{"compound": "tetragonal Zn5CoMo6O24", "space_group": "No. 115", "method": "r²SCAN+U", "remark": "the magnetic order is undecided", "max. atomic moment [μB]": 2.50, "saturation magnetization [T]": 0.03, "energy advantage of parallel spin alignment over the best alternative arrangement [meV per magnetic atom]": 0.0}
{"compound": "trigonal FeCo2", "space_group": "No. 164", "method": "r2SCAN", "incompressibility [GPa]": 201}
{"compound": "rhombohedral NiAl2TiO6", "space_group": "No. 146", "method": "r²SCAN+U", "volumetric mass density [g/cm3]": 4.59}
{"compound": "orthorhombic TcNi2B2(122) surface", "space_group": "No. 47", "system": "no spin", "method": "r2SCAN", "E_surf [J m⁻²]": 2.63}
{"compound": "triclinic Au2SbSe3", "space_group": "No. 2", "method": "r²SCAN+rVV10", "mean atomic volume [Å3/atom]": 26.6}
{"compound": "orthorhombic Zn3TeSe2", "space_group": "No. 44", "method": "r²SCAN+rVV10", "incompressibility [GPa]": 62}
{"compound": "hexagonal FeHgSn2", "space_group": "No. 187", "method": "r2SCAN", "volumetric mass density [g/cm3]": 9.16, "energy relative to competing phases [meV/atom]": 119, "cohesive energy (E_coh) [eV per atom]": 2.79, "D(EF) [per eV per atom]": 0.35}
{"compound": "monoclinic CaAs2", "space_group": "No. 12", "method": "r2SCAN", "magnetic moment per atom [μB per atom]": 0.00}
{"compound": "trigonal Mg5CrAs4", "space_group": "No. 164", "method": "r²SCAN+rVV10", "remark": "the magnetic order is undecided", "magnetic moment per atom [μB per atom]": 0.04}
{"compound": "tetragonal FePdAs", "space_group": "No. 129", "method": "PBEsol", "rigidity modulus [GPa]": 34, "Young modulus [GPa]": 97}
{"compound": "triclinic Ni2In2O5", "space_group": "No. 2", "method": "r²SCAN+U", "formation energy per atom [eV per atom]": -1.56}
{"compound": "Au3SeF", "space_group": "Pmma", "method": "r²SCAN+rVV10", "mean atomic volume [Å3/atom]": 24.8}
{"compound": "Mg2TiNbO5N", "space_group": "P-1", "system": "(1-11) surface", "method": "r2SCAN", "E_surf [J m⁻²]": 1.25}
{"compound": "monoclinic Sr2MnMoO6", "space_group": "No. 14", "method": "r²SCAN+U", "incompressibility [GPa]": 136}
{"compound": "CuAu-ordered InGaSb2(100) surface", "space_group": "No. 115", "method": "r²SCAN+rVV10", "E_surf [J m⁻²]": 0.60}
{"compound": "orthorhombic CsNaPdTe2", "space_group": "No. 36", "method": "r²SCAN+rVV10", "mean atomic volume [Å3/atom]": 33.9}
{"compound": "monoclinic MgZrSnO4", "space_group": "No. 7", "method": "r²SCAN+rVV10", "mean atomic volume [Å3/atom]": 13.5}
{"compound": "rock-salt AgBr", "space_group": "Fm-3m", "method": "r2SCAN", "incompressibility [GPa]": 45, "measured": "bulk modulus = 40.5 GPa (300 K)"}
{"compound": "ScGa3N4", "space_group": "P3m1", "method": "r2SCAN", "max. atomic moment [μB]": 0.25, "saturation magnetization [T]": 0.01, "unsigned degree of spin polarisation at EF [%]": 48, "energy advantage of parallel spin alignment over the best alternative arrangement [meV per magnetic atom]": 7}
{"compound": "monoclinic Bi3S5", "space_group": "No. 12", "method": "r²SCAN+rVV10", "volumetric mass density [g/cm3]": 6.70, "energy relative to competing phases [meV/atom]": 23, "cohesive energy (E_coh) [eV per atom]": 3.28}
{"compound": "rhombohedral ScZr3O3N3", "space_group": "No. 148", "method": "HSE06", "calculated energy gap [eV]": 3.55}
{"compound": "Sc2Au3P4", "space_group": "P1", "method": "r²SCAN+rVV10", "volumetric mass density [g/cm3]": 7.54, "energy relative to competing phases [meV/atom]": 91, "cohesive energy (E_coh) [eV per atom]": 4.50, "D(EF) [per eV per atom]": 0.14}
{"compound": "SrMn2Co2Ge3", "space_group": "P4mm", "method": "r2SCAN", "incompressibility [GPa]": 77}
{"compound": "monoclinic Ba2MoN2", "space_group": "No. 12", "method": "r2SCAN", "magnetic moment per atom [μB per atom]": 0.00}
{"compound": "monoclinic LaAlTcO5", "space_group": "No. 15", "method": "HSE06", "calculated minimum direct band gap [eV]": 3.32}
{"compound": "Mg15Mo4O21", "space_group": "C2/m", "method": "r²SCAN+U", "volumetric mass density [g/cm3]": 4.48, "energy relative to competing phases [meV/atom]": 27}
{"compound": "orthorhombic GaTiO3", "space_group": "No. 55", "method": "r²SCAN+U", "magnetic moment per atom [μB per atom]": 0.00}
{"compound": "orthorhombic NaLiS", "space_group": "No. 62", "method": "HSE06", "calculated energy gap [eV]": 4.41}
{"compound": "triclinic Ru2Ag3As5", "space_group": "No. 2", "method": "r²SCAN+rVV10", "formation energy per atom [eV per atom]": -0.21}
{"compound": "CaS3O9", "space_group": "C2", "method": "HSE06", "mean atomic volume [Å3/atom]": 16.6}
{"compound": "monoclinic Ni2Mo3Cl14", "space_group": "No. 12", "method": "r²SCAN+U+rVV10", "max. atomic moment [μB]": 2.12, "saturation magnetization [T]": 0.00, "energy advantage of parallel spin alignment over the best alternative arrangement [meV per magnetic atom]": -24}
{"compound": "orthorhombic Ca3Sb", "space_group": "No. 63", "method": "r2SCAN", "volumetric mass density [g/cm3]": 2.98, "energy relative to competing phases [meV/atom]": 49, "cohesive energy (E_coh) [eV per atom]": 2.95, "D(EF) [per eV per atom]": 0.15}